| Compound | Space group | System | Theory | Remark | Result | experiment |
|---|---|---|---|---|---|---|
| trigonal WVSe$_{2}$Te$_{2}$ | P3m1 | on the lattice of WMoSe2Te2 | DFT (PBEsol) | - | net spin moment 0.1 μ_B/atom | - |
| monoclinic InGaAlP$_{3}$ | Cm | -0.8% biaxial strain in the (100) plane | DFT (r2SCAN) | - | volume 22 Å³/atom | - |
| Fe2CoPd2Ni3 | C2/m | - | EAM (force field) | - | bulk modulus 150 GPa | - |
| monoclinic MgCd$_{2}$ZnO$_{4}$ | Pm | -0.8% biaxial strain in the (100) plane | MACE-MPA-0 (machine-learned potential) | - | volume 14 Å³/atom | - |
| ZrOS | P213 | - | r2SCAN+rVV10 | - | calculated band gap E$_{g}$ 2.8 eV | - |
| ScGa2AlSe6 | R3 | - | DFT (LDA) | - | E$_{f}$ -0.8 eV atom⁻¹ | - |
| wurtzite zinc(II) selenide | P6$_{3}$mc | -0.5% uniaxial strain along [0001] | PBE+D3 | - | calculated direct band gap 1.465 eV | unstrained ZnSe (wurtzite, P63mc): band gap 2.8 eV |
| monoclinic ZrTi$_{3}$N$_{4}$ | C2/m | - | MACE-MPA-0 (machine-learned potential) | - | volume 10 Å³/atom | - |
| tetragonal CuMnSb | I$\bar{4}$m2 | +2% biaxial strain in the (100) plane | MACE-MPA-0 (machine-learned potential) | - | elastic strain energy 4.239 meV atom⁻¹; average in-plane normal stress (+ tensile, − compressive) 1.774 GPa | - |
| alpha-nickel monosulfide | - | +2% biaxial strain in the (0001) plane | rSCAN | - | D(E) averaged from about 0.2 eV below to about 0.2 eV above E$_{F}$ 0.635 states/eV per atom; Fermi velocity averaged over the Fermi surface 3.555 10⁵ m/s; elastic strain energy 7.225 meV atom⁻¹; average in-plane normal stress (+ tensile, − compressive) 4.736 GPa | - |
| tetragonal NbMnCo$_{3}$Cu$_{3}$ | P$\bar{4}$m2 | - | DFT (PBE) | - | net spin moment 0.6 μ_B/atom | - |
| monoclinic H$_{4}$NiO$_{2}$Cl$_{2}$ | C2/m | - | rSCAN | - | highest spin magnetic moment among all atomic sites 1.638 μB | - |
| HfZrCl8 | P2 | - | DFT (LDA) | doubtful: it includes the strain energy of another functional's geometry | E$_{f}$ -2.0 eV atom⁻¹ | - |
| monoclinic MgHfSi$_{2}$O$_{7}$ | C2 | -1.2% biaxial strain in the (010) plane | DFT (PBE) | - | maximum first-shell bond length around hafnium 2.141 Å; out-of-plane strain ε$_{⊥}$ for the (010) orientation 1.098 % | - |
| orthorhombic scandium tantalate | Cmc2$_{1}$ | at 12 GPa | DFT (PBE) | - | volume 12 Å³/atom | - |
| w-BN | P63mc | +2% biaxial strain in the (11-20) plane, other dimensions held | DFT (PBEsol) | without LO-TO splitting | highest Γ-point phonon frequency 1088 cm^-1 | unstrained BN (hexagonal, AA' stacking, P63/mmc): highest zone-centre phonon 1366 cm⁻¹ (Raman spectroscopy) |
| zinc-blende AlP | F-43m | on the lattice of GaP | DFT (PBE) | - | Hill-averaged shear modulus G$_{H}$ 46.59 GPa; polycrystalline Young's modulus (Hill) 116.2 GPa; C11 119.9 GPa; C12 55.15 GPa; C44 59.47 GPa | - |
| monoclinic Hf$_{3}$GeO$_{8}$ | P2/m | at 3 GPa | WC | - | volume 12 Å³/atom | - |
| Hg5S4Te | I-4m2 | - | MACE-MPA-0 (machine-learned potential) | - | E$_{f}$ -0.1 eV atom⁻¹ | - |
| tetragonal WTiO$_{4}$ | I$\bar{4}$m2 | at 10 GPa | MACE-MPA-0 (machine-learned potential) | doubtful: it relaxed to a cell whose proportions differ from the given one's by over 8% | volume 12 Å³/atom | - |
| monoclinic WMo$_{3}$S$_{4}$Se$_{4}$ | Pm | +2% biaxial strain in the (001) plane | HSE06@PBE | - | calculated direct band gap 1.428 eV | - |
| Ga2AlP2As | Imm2 | - | PET-OMat-S (machine-learned potential) | - | lowest optical-branch frequency at the BZ center (negative for an imaginary mode) 95.94 cm^-1 | - |
| trigonal GST-147 | - | +1.5% biaxial strain in the (0001) plane | rev-vdW-DF2 | - | elastic strain energy 2.874 meV atom⁻¹; average in-plane normal stress (+ tensile, − compressive) 0.978 GPa | - |
| monoclinic magnesium metasilicate | C2/m | - | mBJ | - | calculated band gap E$_{g}$ 6.4 eV | MgSiO3 (enstatite, Pbca): band gap 8.8 eV (300 K, normal-incidence specular reflectance) |